{"compound": "Al2BiFO5Pb", "space_group": "P42/m", "method": "r2SCAN meta-GGA", "total magnetic moment per atom [μ_B/atom]": 0.00}
{"compound": "GeTe4Zr", "space_group": "Cmc21", "method": "HSE06 hybrid DFT", "calculated bandgap energy [eV]": 0.60, "experiment": "optical gap 0.5 eV (roughly, an indirect gap, at room temperature, from a Tauc plot, on bulk flakes)"}
{"compound": "AcBi8O48Sc7Sr16", "space_group": "P-1", "method": "r2SCAN meta-GGA", "E_form [eV/atom]": -2.65}
{"compound": "CdO6Sb2", "space_group": "P42/mnm", "method": "r2SCAN meta-GGA", "E_form [eV/atom]": -1.50}